Simulation summary

With HSE06, we obtain for IrAsTe (space group P213) a calculated Eg of 1.46 eV. Calculations on Ga5AlP4Sb2 (space group Cm) with GW (G₀W₀@HSE06) yield a calculated Eg of 0.96 eV. With TPSS, we obtain for Bi4O7 (space group P-1) a calculated Eg of 1.25 eV. As measured, Bi4O7 (P-1) has a band gap of 1.82 eV (powder, UV-vis diffuse reflectance). Calculations on the (010) face of wurtzite-stannite ZnAg2GeS4 (thickness t = 13.9 Å) with HSE06 yield a calculated Eg of 2.14 eV. When bulk ZnAg2GeS4 (phase not stated) is measured, the band gap is 2.5 eV (powder). Calculations on BeCd4S2Te3 (space group Cm) with GLLB-SC yield a calculated Eg of 0.70 eV. With r2SCAN+D4, we obtain for InCuAg4 (space group P3m1, No. 156) a calculated Eg of 0.00 eV. Calculations on the (11-20) face of AlGaPd6Ba2 (space group R-3, No. 148) (thickness t = 10.0 Å) with HSE06 yield a calculated Eg of 0.00 eV. With HSE06, we obtain for CaLaSe2 (space group I41/amd) a calculated Eg of 0.00 eV. With r2SCAN, we obtain for Al10RhCuNi8 (space group I4/mmm, No. 139) a calculated Eg of 0.00 eV. With HSE06, we obtain for Ru5CrSi4 (space group P4/mmm, No. 123) (remark: not the ground state) a calculated Eg of 0.00 eV. With HSE06+D3, we obtain for a 2D form of CdSbO2F (space group P2_1/m, No. 11) (2-layer) a calculated Eg of 3.10 eV. With HSE06, we obtain for AgLa2Si (space group P2_1/m, No. 11) a calculated Eg of 0.00 eV.